{"compound": "MgAgAl", "space_group": "Cmcm", "method": "HSE06", "density of states N(E) averaged over approximately EF ± 0.2 eV [states/eV per atom]": 0.257}
{"compound": "CoPdO2 delafossite", "system": "at 10 GPa", "method": "r²SCAN", "phonon-limited basal-plane resistivity at room temperature [μΩ·cm]": 2.482, "phonon-limited resistivity along the c axis at room temperature [μΩ·cm]": 1013, "electron-phonon coupling strength λ": 0.053, "300 K electron mean free path [nm]": 62.34, "experiment": "CoPdO2 (R-3m) at ambient pressure: resistivity 1070 μΩ cm (single crystal, along c, 300 K); CoPdO2 (delafossite, R-3m) at ambient pressure: resistivity 2.6 μΩ cm (in the basal plane, 300 K, transport)"}
{"compound": "MoN2", "space_group": "P-6m2", "system": "(0001) in-plane biaxial strain of -3%, no out-of-plane cell relaxation", "method": "OFR2", "E(ε) − E(0) [meV per atom]": 42.36, "direction-averaged in-plane stress σip (positive for tension) [GPa]": -24.99}
{"compound": "In5As3SO2", "space_group": "Pmm2", "system": "+1.6% [100] uniaxial strain", "method": "optB88-vdW", "calculated E_gap [eV]": 0.00}
{"compound": "Pd3Rh", "space_group": "Pm-3m", "system": "on the lattice of Pd3Ag", "method": "HSE06", "remark": "doubtful", "average Fermi velocity [10⁵ m/s]": 2.874}
{"compound": "ordered Ge0.375Si0.625", "space_group": "R3m", "method": "LDA", "remark": "doubtful: it includes the strain energy of another functional's geometry", "ΔEf [eV atom⁻¹]": 0.01}
{"compound": "PtRh2Ti3", "space_group": "P4/mmm", "method": "HSE06", "calculated E_gap [eV]": 0.00}
{"compound": "ordered Nb0.5Ta0.5Mo2", "space_group": "Cmm2", "method": "r²SCAN", "lowest ω_opt(Γ) (< 0 if imaginary) [cm-1]": 65.08}
{"compound": "ordered Hg0.25Zn0.75Se0.75Te0.25", "space_group": "Pmm2", "method": "HSE06", "ΔEf [eV atom⁻¹]": -0.65}
{"compound": "AuMgBa", "space_group": "P-6m2", "method": "r²SCAN", "calculated E_gap [eV]": 0.00}
{"compound": "Ni3Co", "space_group": "R-3m", "system": "biaxial ε∥ = +0.8%, (0001) plane", "method": "HISS", "density of states N(E) averaged over approximately EF ± 0.2 eV [states/eV per atom]": 0.279, "DOS spin polarization near EF [%]": -25.87, "maximum local spin moment [Bohr magnetons]": 1.994, "E(ε) − E(0) [meV per atom]": 1.001, "direction-averaged in-plane stress σip (positive for tension) [GPa]": 1.652, "experiment": "unstrained Ni3Co (alloy, Fm-3m): ordered moment 1.9 μB (for Co, neutron diffuse scattering)"}
{"compound": "Mn5S4Se", "space_group": "Cm", "system": "on the lattice of Cd5S4Se", "method": "r²SCAN", "⟨dNN⟩ [angstrom]": 2.549, "mean distance d_avg of the 4 nearest atoms from the Mn site [angstrom]": 2.568}